| Formula | Space group | Case | experimental value | Functional | Remark | Volume [Å³/atom] |
|---|---|---|---|---|---|---|
| As1 B6 P3 Sb2 | P3m1 | - | - | HSE06 | - | 14.0 |
| Ta4RhNi | I422 | - | - | r²SCAN | - | 16.2 |
| Nb2Se | P4/nmm | +2% biaxial strain in the (001) plane | unstrained Nb2Se (C2/m): volume 18.51 Å³/atom (diffraction) | HSE06+D3(BJ) | - | 17.7 |
| Ga2 La3 Ni4 | C2/m | (100) biaxial strain, ε = +0.8% | unstrained Ga2 La3 Ni4 (C2/m): volume 19.89 Å³/atom (diffraction) | r²SCAN | - | 19.6 |
| Bi2 Mg1 Sn1 | I4̄2d | 6 GPa | - | PET-OMAD-S (machine-learned potential) | - | 32.5 |
| O6 Ru1 Sc1 Sr2 | C2/m | - | - | MACE-MPA-0 (machine-learned potential) | - | 13.1 |
| Au6 Bi3 Sb1 Sn2 | Amm2 | under uniaxial strain of -0.8% in the [001] direction | - | PET-MAD-S 1.6 (machine-learned potential) | - | 24.3 |
| chlorine azide (N₃Cl) | Cmc2₁ | 2 GPa | - | vdW-DF | - | 16.4 |
| F6 In1 Tl1 | R3̄ | - | - | r²SCAN | - | 15.1 |
| WTi2S2Se4 | P3m1 | -1% biaxial strain in the (0001) plane | - | PET-OMat-S+D3(BJ) (machine-learned potential) | - | 20.0 |
| rhombohedral bismuth | - | (101̄0) biaxial strain, ε = +1% | unstrained Bi (R-3m): volume 34.99 Å³/atom (4 K, diffraction) | WC | - | 35.1 |
| tetragonal SrCuO₂ | - | 4 GPa | - | optB88-vdW | - | 13.0 |
| Co2 Hf3 Si5 Zr2 | Pmm2 | - | - | GGA-PBEsol | - | 18.1 |
| Co2Ag2Cu | I4mm | - | - | r²SCAN | doubtful: it relaxed to a cell whose proportions differ from the given one's by over 8% | 13.7 |
| Ge3 Pb1 | P4̄m2 | (110) biaxial strain, ε = +0.5% | - | r²SCAN | - | 27.2 |
| Al7 Hg2 Y3 | R3̄m | - | - | r²SCAN | - | 20.1 |
| Al1 In3 Sb4 | C2/m | C2/m site ordering, fraction of unlike pairs = 46% | - | GGA-PBEsol | - | 26.4 |
| In2Ga3As5 | Imm2 | +1% biaxial strain in the (001) plane | - | r²SCAN | - | 25.2 |
| As2 S1 Se3 Sr1 | P1 | P1 site ordering, fraction of unlike pairs = 54% | - | PET-MAD-S 1.6 (machine-learned potential) | - | 29.1 |
| Ge1 Mn4 Si1 Ta2 | P4/mmm | - | - | HSE06 | doubtful: it relaxed to a cell whose proportions differ from the given one's by over 8% | 15.8 |
| Cu2AsCl | P3m1 | at 1.5 GPa | - | r2SCAN+D3(BJ) | - | 16.4 |
| cesium uranate (Cs₂UO₄) | Cmmm | under uniaxial strain of +2% in the [100] direction | - | HSE06 | - | 27.1 |
| Co1 Fe10 Pd1 | C2/m | under uniaxial strain of +2% in the [010] direction | - | PET-OMat-S (machine-learned potential) | - | 12.1 |
| Cu2 Hg1 S2 Se1 Si1 Te1 | Cm | under uniaxial strain of +1% in the [001] direction | - | r²SCAN | - | 22.2 |